First-principles data

[PBE0] Cd₃ZnO₄ in No. 1 (remark: doubtful: it includes the strain energy of another functional's geometry): energy relative to the C2/m order = -4.989 meV/atom
[r2SCAN] tin monoxide in No. 225 (remark: doubtful: it includes the strain energy of another functional's geometry): formation energy = -0.8 eV/atom [measured: SnO (P4/nmm): formation enthalpy = -67.7 kcal/mol (291 K)]
[WC] BST50 in No. 38, +2.4% equibiaxial strain in (001), other strain components zero: calculated smallest direct gap = 2.373 eV [measured: BaSrTi2O6 (alloy, Pm-3m): smallest direct gap = 3.96 eV (film, optical transmittance)]
[MACE-MPA-0 (machine-learned potential)] CdPbS2 in P-4m2, on the lattice of CdHgS2 (remark: without LO-TO splitting): highest zone-center phonon = 283 cm-1
[PBEsol] MgGd₂Ge₂ in No. 127, (100) in-plane biaxial strain of -0.5%: calculated band gap = 0.0 eV
[HSE06@PBE] SnSiGeO6 in P1, -4.5% biaxial strain in the (001) plane, other dimensions held: calculated band gap = 4.9 eV
[PBEsol] Al₂PSb in No. 160, (0001) in-plane biaxial strain of -1%: lattice constant a = 4.065 Å, lattice constant c = 20.35 Å, density = 3.535 g/cm³, mean distance to the nearest neighbour = 2.441 Å, shortest distance from P to its first shell of neighbours = 2.370 Å, longest distance from P to its first shell of neighbours = 2.446 Å
[mBJ] YScIn2N4 in Pmm2, -0.8% uniaxial strain along [100] (remark: doubtful): hole mass (harmonic mean over directions) = 0.694 m_e